Calculated properties

With HSE12, we obtain for rhombohedral Ge3Bi2Te6 [R3m, #160] (uniaxial [11-20] strain of +1.5%, laterally clamped) a calculated energy gap of 0.0 eV. Experimentally, unstrained Ge3Bi2Te6 (R-3m) has a band gap of 0.24 eV (0 K, intrinsic conductivity against temperature).
Calculations on orthorhombic KInSe [Cmcm, #63] with PET-MAD-S 1.6 (machine-learned potential) yield a formation energy from the elements of -1.0 eV per atom.
Calculations on B19 MoRh [Pmma, #51] (+1.2% [100] uniaxial strain) with LAK yield a D(E) averaged from about 0.2 eV below to about 0.2 eV above E_F of 0.771 states/eV per atom and a ⟨v_F⟩ of 5.331 10⁵ m/s.
With optB88-vdW, we obtain for tetragonal Ti5Rh4Pt [P4/mmm, #123] a D(E) averaged from about 0.2 eV below to about 0.2 eV above E_F of 1.202 states/eV per atom.
Calculations on cubic MgSc3O [Pm-3m, #221] with vdW-DF3-opt2 yield a calculated energy gap of 0.0 eV.
With DFT (PBEsol), we obtain for tetragonal Ru4CuPt3Al8 [I4/mmm, #139] a calculated energy gap of 0.0 eV.
With hybrid DFT (HSE06), we obtain for hexagonal Ba4Rh2AuZn [P-6m2, #187] a D(E) averaged from about 0.2 eV below to about 0.2 eV above E_F of 0.628 states/eV per atom.
Calculations on trigonal Nb3MoN2 [P3m1, #156] with r2SCAN+rVV10 yield a formation energy from the elements of -0.8 eV per atom.